Calculated properties

* 1T-Li2NiO2, (0001) surface plane, d_slab = 14.8 Å: PBEsol+U ionization potential 3.06 eV
* PbVO3Cl (space group Pnma), (001) surface plane, d_slab = 7.1 Å: HSE06 ionization potential 8.19 eV
* SnGe3 (space group Pmm2), (110) surface plane, 10.6 Å film with H-terminated surfaces: r²SCAN ionization potential 4.65 eV
* Zn2CdTe3 (space group Cmc21), (100) surface, 19.7 Å film: optB86b-vdW ionization potential 5.36 eV
* MgZn5O6 (space group C2/m), (100) surface plane, d_slab = 19.1 Å: HISS ionization potential 6.28 eV
* BaSiF6 (space group Fm-3m), (110) surface plane, d_slab = 15.1 Å: HSE06 ionization potential 8.90 eV
* GaAl4N5 (space group I4/m), (110) surface plane, d_slab = 18.3 Å: vdW-DF3-opt2 ionization potential 5.38 eV
* AlSiO3 (space group P-31m), (10-10) surface plane, d_slab = 4.1 Å: r²SCAN ionization potential 5.88 eV
* LiC2HO2 (space group P-1), (010) surface plane, d_slab = 9.4 Å: vdW-DF-C09 ionization potential 6.37 eV
* Cd2Hg2ZnTe5 (space group I-4m2), (100) surface, 9.1 Å film: HSEsol ionization potential 5.56 eV
* TiO2 (space group Pnma), (001) surface, 4.5 Å film: r²SCAN ionization potential 6.66 eV; vs measured: TiO2 (P42/mnm): ionisation energy = 7.57 eV (single crystal, (001) face, UPS work function plus XPS valence-band edge)
* SrSnS3 (space group R-3), (11-20) surface plane, d_slab = 6.8 Å: r²SCAN ionization potential 6.01 eV
* K2PtH4 (space group P42/mnm), (100) surface plane, d_slab = 13.9 Å: HISS ionization potential 5.85 eV
* CaYO2Cl (space group C2/m), (010) surface plane, d_slab = 3.9 Å: HISS ionization potential 7.06 eV
* InAlNSb (space group P3m1), (11-20) surface plane, d_slab = 7.8 Å: HSE06 (remark: doubtful: this k-mesh is coarse for a metal) ionization potential 4.96 eV
* BaSO4 (space group Pnma), (100) surface plane, d_slab = 8.8 Å: r²SCAN ionization potential 6.31 eV